formula	space group	functional	V/N [Å³ per atom]	measured
PdCu4	No. 71	EAM (force field)	12.6	PdCu4 (P42/m): volume = 12.44 Å³/atom (diffraction)
A15 V3Sn	-	HSE06	14.8	volume = 15.35 Å³/atom (diffraction)